{"formula": "Zr2FeAl3", "sg": "P6_3/mmc, no. 194", "xc": "HSE", "remark": "not the ground state", "density of electronic states g(E) within roughly 0.4 eV on either side of the Fermi level [states/eV per atom]": 0.544, "spin polarization around the Fermi energy [%]": 6.13, "maximum spin magnetic moment on a single atom [μB]": 2.969}
{"formula": "Zr7In", "sg": "Fm-3m, no. 225", "case": "point defect Zr_{i}×, calculated in a cell of 32 atoms", "xc": "GGA-PBEsol", "density of electronic states g(E) within roughly 0.4 eV on either side of the Fermi level [states/eV per atom]": 1.237}
{"formula": "Nb2IrAl3", "sg": "P63/mmc", "xc": "r²SCAN", "density of electronic states g(E) within roughly 0.4 eV on either side of the Fermi level [states/eV per atom]": 0.510}
{"formula": "SrTi4O8", "sg": "R-3m, no. 166", "case": "point defect Y_{Sr}, 1 out of 4", "xc": "DFT-LDA", "density of electronic states g(E) within roughly 0.4 eV on either side of the Fermi level [states/eV per atom]": 0.583}
{"formula": "In3Ga3P2Sb4", "sg": "Cm, no. 8", "case": "point defect Pb_{In} (site 1 of 3), 1 out of 9", "xc": "HSE12", "density of electronic states g(E) within roughly 0.4 eV on either side of the Fermi level [states/eV per atom]": 0.103}
{"formula": "Sc3CoAl3Sn2", "sg": "P31m, no. 157", "case": "point defect In_{Al}, 1 out of 9", "xc": "r2SCAN+SOC", "density of electronic states g(E) within roughly 0.4 eV on either side of the Fermi level [states/eV per atom]": 0.422}
{"formula": "PtPdSi", "sg": "P4/nmm, no. 129", "xc": "GGA-PBEsol", "density of electronic states g(E) within roughly 0.4 eV on either side of the Fermi level [states/eV per atom]": 0.222}
{"formula": "PtNi3Al4", "sg": "I4/mmm, no. 139", "case": "point defect Sn_{Al}, 1 out of 16", "xc": "r²SCAN", "density of electronic states g(E) within roughly 0.4 eV on either side of the Fermi level [states/eV per atom]": 0.409}
{"formula": "Rh3Te8", "sg": "R-3, no. 148", "case": "point defect Se_{Te} (4-fold site), 1 out of 24", "xc": "AM05", "density of electronic states g(E) within roughly 0.4 eV on either side of the Fermi level [states/eV per atom]": 0.359}
{"formula": "Pd5Zn", "sg": "P4/mmm, no. 123", "xc": "BEEF-vdW", "density of electronic states g(E) within roughly 0.4 eV on either side of the Fermi level [states/eV per atom]": 1.207}
{"formula": "PdAl2", "sg": "Fm-3m", "case": "Mn substituting for Al, 1 in 32", "xc": "r2SCAN+rVV10", "remark": "doubtful", "density of electronic states g(E) within roughly 0.4 eV on either side of the Fermi level [states/eV per atom]": 0.346}
{"formula": "Sr2PdCu3Sn4", "sg": "P-4m2, no. 115", "xc": "OFR2", "density of electronic states g(E) within roughly 0.4 eV on either side of the Fermi level [states/eV per atom]": 0.438}
{"formula": "Mg4RhNi", "sg": "P4/mmm, no. 123", "case": "point defect Mg_{Rh}×, calculated in a cell of 24 atoms", "xc": "HSE", "density of electronic states g(E) within roughly 0.4 eV on either side of the Fermi level [states/eV per atom]": 0.341}
{"formula": "Ni6AuIn3Sn2", "sg": "Pmm2, no. 25", "xc": "mBEEF", "density of electronic states g(E) within roughly 0.4 eV on either side of the Fermi level [states/eV per atom]": 0.597}
{"formula": "PtPd3Ga4", "sg": "R3, no. 146", "case": "point defect Pd_{Pt}×, calculated in a cell of 32 atoms", "xc": "HSE", "density of electronic states g(E) within roughly 0.4 eV on either side of the Fermi level [states/eV per atom]": 0.218}
{"formula": "PtSTe", "sg": "Pm", "case": "Sb substituting for Te (site 1 of 4), 1 in 8", "xc": "HSE06+D3(BJ)", "density of electronic states g(E) within roughly 0.4 eV on either side of the Fermi level [states/eV per atom]": 0.157}
{"formula": "MgHfNiCu", "sg": "F-43m, no. 216", "case": "point defect Co_{Cu}, 1 out of 8", "xc": "mBEEF", "density of electronic states g(E) within roughly 0.4 eV on either side of the Fermi level [states/eV per atom]": 0.615}
{"formula": "PtIn5", "sg": "I4/mcm, no. 140", "xc": "HISS", "density of electronic states g(E) within roughly 0.4 eV on either side of the Fermi level [states/eV per atom]": 0.204}
{"formula": "A15 Cr3Rh", "sg": "Pm-3n, no. 223", "xc": "r2SCAN+rVV10", "density of electronic states g(E) within roughly 0.4 eV on either side of the Fermi level [states/eV per atom]": 1.362}
{"formula": "Mg3Pd4In2", "sg": "P-3m1, no. 164", "case": "point defect Ga_{In}, 1 out of 8", "xc": "HSE12s", "density of electronic states g(E) within roughly 0.4 eV on either side of the Fermi level [states/eV per atom]": 0.307}
{"formula": "Co3Si", "sg": "P6_3/mmc, no. 194", "case": "point defect Ir_{Si}, 1 out of 6", "xc": "r²SCAN", "density of electronic states g(E) within roughly 0.4 eV on either side of the Fermi level [states/eV per atom]": 1.195}
{"formula": "WSi2C3", "sg": "P3m1, no. 156", "case": "point defect B_{C} (next to 4 Si), 1 out of 12", "xc": "r²SCAN", "density of electronic states g(E) within roughly 0.4 eV on either side of the Fermi level [states/eV per atom]": 0.260}
{"formula": "Ag5ZnSb", "sg": "P4/mmm, no. 123", "case": "point defect In_{Zn}, 25% In doping", "xc": "r²SCAN", "remark": "doubtful", "density of electronic states g(E) within roughly 0.4 eV on either side of the Fermi level [states/eV per atom]": 0.329}
{"formula": "La2Ga2Sn", "sg": "P4/mbm, no. 127", "case": "point defect La_{Ga}×, calculated in a cell of 30 atoms", "xc": "r²SCAN", "density of electronic states g(E) within roughly 0.4 eV on either side of the Fermi level [states/eV per atom]": 0.603}
{"formula": "Pd8Si2S", "sg": "P-1, no. 2", "case": "point defect Pd_{Si}×, calculated in a cell of 33 atoms", "xc": "r2SCAN+D3(BJ)", "density of electronic states g(E) within roughly 0.4 eV on either side of the Fermi level [states/eV per atom]": 0.461}
{"formula": "Zr12Ni4Si11Ge", "sg": "P1, no. 1", "xc": "DFT-LDA", "density of electronic states g(E) within roughly 0.4 eV on either side of the Fermi level [states/eV per atom]": 0.506}
{"formula": "ThIr2Ge2", "sg": "P4/nmm, no. 129", "xc": "r²SCAN", "density of electronic states g(E) within roughly 0.4 eV on either side of the Fermi level [states/eV per atom]": 0.470}
{"formula": "FeSn2", "sg": "Fmmm", "case": "Y substituting for Sn (site 1 of 2), 1 in 24", "xc": "r²SCAN", "density of electronic states g(E) within roughly 0.4 eV on either side of the Fermi level [states/eV per atom]": 0.459, "spin polarization around the Fermi energy [%]": 0.00, "cell spin magnetic moment [μB]": 0.754, "maximum spin magnetic moment on a single atom [μB]": 2.599}
{"formula": "Ca2Cu3Al", "sg": "P6_3/mmc, no. 194", "xc": "OFR2", "density of electronic states g(E) within roughly 0.4 eV on either side of the Fermi level [states/eV per atom]": 0.475}
{"formula": "Au6Ag2Ge", "sg": "Cmmm, no. 65", "xc": "TM", "remark": "doubtful: the cell's symmetry or starting geometry may have kept it from a lower structure", "density of electronic states g(E) within roughly 0.4 eV on either side of the Fermi level [states/eV per atom]": 0.337}
{"formula": "Co2FeSi", "sg": "Fm-3m, no. 225", "xc": "DFT-LDA", "density of electronic states g(E) within roughly 0.4 eV on either side of the Fermi level [states/eV per atom]": 1.263, "spin polarization around the Fermi energy [%]": -65.22, "maximum spin magnetic moment on a single atom [μB]": 2.511, "experiment": "ordered moment 2.6 μB (L2_1 full Heusler, for Fe, 300 K, XMCD at L2)"}
{"formula": "Sn2GeSi", "sg": "Cm, no. 8", "case": "point defect Ge_{Si}× (site 1 of 3), calculated in a cell of 24 atoms", "xc": "r²SCAN", "remark": "doubtful: the average over energy may be far from the value at the Fermi level itself, and can even change the other way", "density of electronic states g(E) within roughly 0.4 eV on either side of the Fermi level [states/eV per atom]": 0.044}